DFT results

formula; space group; case; method; remark; result; observed
NiFeTaTi; F-43m, cubic; -; DFT (r2SCAN); doubtful; net spin moment 0.1 μ_B/atom; -
fcc iridium; Fm-3m, cubic; biaxial ε_∥ = +1.5%, (110) plane; MEAM (force field); -; V/N 14 Å3/atom; unstrained Ir (Fm-3m): volume 14.15 Å³/atom (diffraction)
PdTaF6; Fm-3m; at 4 GPa; optB88-vdW; doubtful: the average over energy may be far from the value at the Fermi level itself, and can even change the other way; DOS within ~0.2 eV of E_F 0.962 states/eV per atom; -
C6H4ClNO; P21; at 1 GPa; r2SCAN+D3(BJ); -; longest H–neighbour distance in the first coordination sphere 1.081 angstrom; -
Ga7Ge5; Cm, monoclinic; -; PET-OMAD-S (machine-learned potential); doubtful; V/N 18 Å3/atom; -
ordered VSe1.75S0.25; P3m1, trigonal; spin-polarized, FM; rSCAN; doubtful: it includes the strain energy of another functional's geometry; ΔE_f -0.9 eV atom⁻¹; -
Nb9Ti; P4/mmm, tetragonal; -; DFT (PBEsol); -; DOS within ~0.2 eV of E_F 1.611 states/eV per atom; -
Ga2InNSb2; Cm, monoclinic; -; PET-OMat-S (machine-learned potential); without LO-TO splitting; ω_max(Γ) 519 cm-1; -
C6F4I2; P2_1/c, monoclinic; under 0.5 GPa pressure; r2SCAN+D3(BJ)-ATM+SOC; -; calculated energy gap 3.2 eV; -
He; Fm-3m; at 4 GPa; HSE06+D3; -; calculated energy gap 20.9 eV; -
silicon monoselenide (SiSe); Cmc2_1, orthorhombic; -; BEEF-vdW; -; calculated energy gap 0.4 eV; -
InPt2Y2; P4/mbm, tetragonal; biaxial ε_∥ = -1.5%, (001) plane; r2SCAN+SOC; doubtful; "DOS within ~0.2 eV of E_F 0.594 states/eV per atom; energy difference ΔE with respect to the unstrained lattice 4.502 meV/atom"; -
TaHfC2; R-3m, rhombohedral; biaxial ε_∥ = -3%, (10-10) plane; DFT (r2SCAN); -; (10-10) out-of-plane strain 1.726 %; -
Ni3Co6MoTi2; R3m, rhombohedral; -; DFT-LDA; -; DOS within ~0.4 eV of E_F 1.023 states/eV per atom; -
Sn3SSe2Te3; P3m1, trigonal; in the unit cell of Pt3SSe2Te3; LAK; -; calculated energy gap 0.0 eV; -
HfPdSb; P-62m; -; hybrid DFT (HSE06); -; calculated energy gap 0.0 eV; -